{"formula": "Ga(SH)S", "sg": "Pna2_1, #33", "xc": "r2SCAN", "G-modulus [GPa]": 14, "E-modulus [GPa]": 33}
{"formula": "CsCl-type ruthenium aluminide", "xc": "r2SCAN", "G-modulus [GPa]": 116, "E-modulus [GPa]": 297, "lab value": "shear modulus 106 GPa (polycrystal, experimental column of Table 8), Young's modulus 267 GPa"}
{"formula": "ordered HgTe0.2Se0.8", "sg": "P3m1, #156", "xc": "r2SCAN+rVV10", "G-modulus [GPa]": 12, "E-modulus [GPa]": 32.9}
{"formula": "In4Sb3P", "sg": "P-43m", "xc": "r2SCAN+rVV10", "G-modulus [GPa]": 24, "E-modulus [GPa]": 62}
{"formula": "Zr4SiC3", "sg": "P6_3/mmc, #194", "xc": "r2SCAN", "G-modulus [GPa]": 134, "E-modulus [GPa]": 324}
{"formula": "Y2MgZrO6", "sg": "P21/c", "xc": "r2SCAN", "G-modulus [GPa]": 79, "E-modulus [GPa]": 204}
{"formula": "KDA (KH2AsO4)", "sg": "Fdd2, #43", "xc": "r2SCAN", "G-modulus [GPa]": 15, "E-modulus [GPa]": 38}
{"formula": "Cu2MgSiSe4", "sg": "Pmn21", "xc": "r2SCAN", "G-modulus [GPa]": 26, "E-modulus [GPa]": 68}